Simulation summary

| Compound | Symmetry | System | Method | Remark | Result | experiment |
|---|---|---|---|---|---|---|
| ordered Hg0.5Zn0.5Se | R3m, rhombohedral | - | r²SCAN+D3(BJ) | - | mean atomic volume 25.6 Å³/atom | - |
| SnZrS4 | P-4m2, tetragonal | - | PBEsol | - | cell length a 4.350 angstrom; lattice parameter c 6.669 angstrom; crystal density 4.450 g cm⁻³; average nearest-neighbor distance 2.511 angstrom; shortest Sn–neighbor distance in the first coordination shell 2.544 angstrom; largest Sn–ligand distance in the first coordination shell 2.544 angstrom | - |
| ordered Sb2Se1.5Te1.5 | - | two-dimensional crystal, both in-plane lattice constants changed by +3% | PBE+D3(BJ) | doubtful | E_vac − E_CBM 4.63 eV | - |
| MnCs2Te2 | Ibam, orthorhombic | - | r²SCAN | doubtful | hole conductivity effective mass (directional harmonic mean) 1.627 mₑ | - |
| SnC3 | P-4m2, tetragonal | - | LDA | - | calculated energy gap 0.33 eV | - |
| NiPt | R-3m, rhombohedral | - | CHGNet 0.3.0 (machine-learned potential) | - | mean atomic volume 13.5 Å³/atom | - |
| YPaO4 | I41/amd | +3% biaxial strain in the (001) plane | r²SCAN+D3(BJ) | - | lowest zone-center optical phonon frequency (negative if imaginary) 126.3 1/cm; average high-frequency dielectric constant 5.031; direction-averaged n(0) 2.243; n_e − n_o 0.009 | - |
| ordered Ga0.5Al0.5N | P3m1, trigonal | +2.4% biaxial strain parallel to (0001) | PBE | - | cell length a 3.242 angstrom; lattice parameter c 15.38 angstrom; crystal density 4.438 g cm⁻³; average nearest-neighbor distance 1.939 angstrom; shortest Ga–neighbor distance in the first coordination shell 1.972 angstrom; largest Ga–ligand distance in the first coordination shell 1.987 angstrom | - |
| MnCo2 | P-3m1 | - | PBEsol | - | mean atomic volume 10.1 Å³/atom | - |
| W2Ta | Fmmm, orthorhombic | - | PBE | - | mean atomic volume 16.6 Å³/atom | - |
| ordered Zn0.5Hg0.5S0.5Te0.25Se0.25 | Pm, monoclinic | -1% biaxial strain parallel to (001) | PBE | - | cell length a 6.838 angstrom; unit-cell parameter b 4.181 angstrom; lattice parameter c 7.390 angstrom; crystal density 6.308 g cm⁻³; average nearest-neighbor distance 2.461 angstrom; shortest S–neighbor distance in the first coordination shell 2.337 angstrom | - |
| ordered AlP0.6As0.4 | R3m, rhombohedral | - | PBE | - | elastic constant C13 38.20 GPa; elastic constant C33 151.9 GPa; elastic constant C44 38.84 GPa; isotropic Poisson ratio (VRH) 0.258; empirically predicted hardness H_V 6.646 GPa; aggregate compressional wave velocity V_P 6.859 km/s | - |
| W2MoN3 | I4/mmm, tetragonal | pressurized to 6 GPa | PBE | - | mean atomic volume 10.2 Å³/atom | - |
| Cu6Ni2Pt3Co | Pmm2, orthorhombic | +2.4% biaxial strain parallel to (100) | PBE | - | magnetic moment 0.16 μB/atom | - |
| SnSi3O8 | Immm | - | SevenNet-l3i5+D3(BJ) (machine-learned potential) | - | mean atomic volume 8.9 Å³/atom | - |
| MoTe2 | P2_1/m, monoclinic | under uniaxial strain of +1% in the [010] direction | rev-vdW-DF2 | - | mean atomic volume 25.6 Å³/atom | unstrained MoTe2 (P63/mmc): volume = 24.96 Å³/atom (diffraction) |
| HfVTi2O8 | P422 | - | PET-OMat-S (machine-learned potential) | - | elastic constant C11 -90.72 GPa; elastic constant C12 600.8 GPa; elastic constant C13 129.6 GPa; elastic constant C33 478.2 GPa; elastic constant C44 -98.66 GPa | - |
| B1 CsBr | - | pressurized to 1 GPa | GW (G0W0 from PBE) | - | calculated energy gap 7.01 eV | CsBr (Pm-3m) at ambient pressure: band gap = 7.3 eV |
| CdGaCu | Pmmm, orthorhombic | -1.5% biaxial strain parallel to (001) | WC | - | mean density of states in a window of roughly ±0.2 eV centred on E_F 0.297 states/eV per atom; average Fermi velocity 10.89 10⁵ m/s | - |
| AlB2-type TaB2 | P6/mmm | - | LDA | - | E_form -0.71 eV/atom | formation enthalpy = -209.3 kJ/mol (hexagonal) |
| ZrGe2SiO8 | Cmmm, orthorhombic | - | PBE | - | calculated lowest direct bandgap 1.941 eV | - |
| SnGe | Pm | +2.25% shear strain between [010] and [001] | PBEsol | - | average nearest-neighbor distance 2.603 angstrom; shortest Ge–neighbor distance in the first coordination shell 2.479 angstrom; largest Ge–ligand distance in the first coordination shell 2.668 angstrom | - |
| SnSTe | R3m, rhombohedral | - | PBE+D3(BJ) | - | mean atomic volume 25.2 Å³/atom | - |
| VMoP2 | Imm2, orthorhombic | - | MACE-MPA-0 (machine-learned potential) | - | E_form -0.73 eV/atom | - |